Calculated properties

crystal; symmetry; system; functional; remark; result; lab value
stannite-type Cu₂FeGeSe₄; -; -; PBEsol; -; volume 21 Å³/atom; -
Zr₂TiGeO₈; Cm; -; PBEsol; -; electron effective mass 1.63 m_e; -
Nb₅C₆; P6₃/mcm; lattice parameters set to Nb₅N₆ values; PBE; -; density of states within about 0.4 eV of the Fermi level 0.389 states/eV per atom; -
C15 ScAl₂; -; -; PBE; -; volume 18 Å³/atom; -
CoPt2NiSi4; Pm; -; MACE-MPA-0 (machine-learned potential); -; bulk modulus 184 GPa; -
Cd₃Hg₃SeTe₅; Cm; -; PET-MAD-S 1.6+D3(BJ) (machine-learned potential); -; volume 34 Å³/atom; -
L10 PtNi; -; under 4 GPa; WC; -; volume 13 Å³/atom; -
Mg₂Al₅; I4/mmm; uniaxial strain ∥ [110]: +1.2%; MEAM (force field); -; volume 18 Å³/atom; -
Ba₃BPO₇; P6₃mc; uniaxial strain ∥ [0001]: -1.5%; r2SCAN; -; volume 16 Å³/atom; -
HfSnS₄; P-4m2; lattice parameters set to HfTiS₄ values; PBEsol; doubtful; density of states within about 0.2 eV of the Fermi level 0.113 states/eV per atom; -
Cd2ZrSiO6; Fm-3m; -; PBEsol; -; volume 11 Å³/atom; -
In₂GeSiO₇; Cm; -; HSE06@PBE; -; calculated band gap 3.9 eV; -
Sn₃As₂; Pn-3m; -; PBEsol; doubtful: the k-mesh, or the interpolation on it, may be too coarse; density of states within about 0.2 eV of the Fermi level 0.271 states/eV per atom; -
TaPbSe₂; P-6m2; under 4 GPa; PBEsol; -; change in volume -5.025 %; -
delta′-NbN; P63/mmc; started as NiAs type; AM05; -; volume 11 Å³/atom; volume 10.55 Å³/atom (diffraction)
BiGaO3; I4/mcm; at 9 GPa; PBE; -; "lattice constant a 5.383 Å; lattice constant c 7.868 Å; density 9.519 g/cm³; mean distance to the nearest neighbour 2.056 Å; mean distance from the Bi site to its 4 nearest neighbours 2.434 Å"; -
Sr₃Au₂; R-3; -; PET-OMat-S (machine-learned potential); -; volume 34 Å³/atom; volume 32.59 Å³/atom (diffraction)
NbTi3O8; P2/m; -; PBE; doubtful; density of states within about 0.4 eV of the Fermi level 0.320 states/eV per atom; -
PbCaRu₂O₆; I-42m; uniaxial strain ∥ [100]: -1%; PBE; -; "density of states within about 0.2 eV of the Fermi level 0.541 states/eV per atom; spin polarisation near the Fermi level -40.61 %; largest spin moment on one atom 0.945 μB; energy relative to the unstrained cell 0.528 meV/atom; uniaxial stress, positive in tension -1.468 GPa"; -
Sb₂SeTe₂; -; nanosheet; PW91; -; electron effective mass 0.10 m_e; -
Pb₂ZrTiO₆ (lead zirconate titanate 50/50); P4/mmm; -; r2SCAN; -; volume 13 Å³/atom; -
Co₃Ru₂Si₁₀; I4/mmm; -; SCAN; -; calculated band gap 0.0 eV; -
ZrPtSi₂; Pmn2₁; +1.2% biaxial strain parallel to (001); PBEsol; -; "density of states within about 0.2 eV of the Fermi level 0.285 states/eV per atom; energy relative to the unstrained cell 4.025 meV/atom; mean in-plane stress, positive in tension 3.437 GPa"; -
Cs₂Sn₂Cl₃Br₃; Pmm2; +2.4% (001) biaxial strain, out-of-plane dimension fixed; HSE06; -; calculated band gap 1.7 eV; unstrained CsSnCl1.5Br1.5 (alloy, Pm-3m): band gap 2.26 eV (diffuse reflectance)